compound; space group; method; result; measured
rock salt aluminum nitride; -; HSE06; computed direct band gap 7.27 eV; AlN (F-43m): smallest direct gap 5.93 eV (film, spectroscopic ellipsometry)
tetragonal beryllium oxide (BeO); P42/mnm; HSE06; computed direct band gap 9.18 eV; BeO (P63mc): band gap 10.4 eV
monoclinic niobium pentoxide (Nb2O5); P2; HSE06; "computed direct band gap 4.23 eV; crystal density 5.13 g/cm3; energy relative to the most stable decomposition products 40 meV per atom"; "density 4.55 g/cm³ (H, 298 K, X-ray density); Nb2O5 (orthorhombic, Pbam): band gap 3.5 eV"
monoclinic RbZnSb2; P21/c; HSE06; computed direct band gap 1.22 eV; -